{"formula": "NbTiCoLiO₆", "sg": "R3, #146", "xc": "r2SCAN+U", "density [g cm⁻³]": 4.80, "formation energy ΔE_cp relative to the most competing phases [meV/atom]": 24}
{"formula": "Mo₂Ti₃As₄", "sg": "C2/m, #12", "xc": "DFT-r2SCAN", "computed energy gap [eV]": 0.00}
{"formula": "DyLiO₂", "sg": "Pnma, #62", "measured": "DyLiO2 (P21/c): volume 13.18 Å³/atom (diffraction)", "xc": "DFT-r2SCAN", "volume [Å^3/atom]": 12.4}
{"formula": "BaLiBr₃", "sg": "P2₁/m, #11", "xc": "DFT-HSE06", "computed lowest direct bandgap [eV]": 5.24}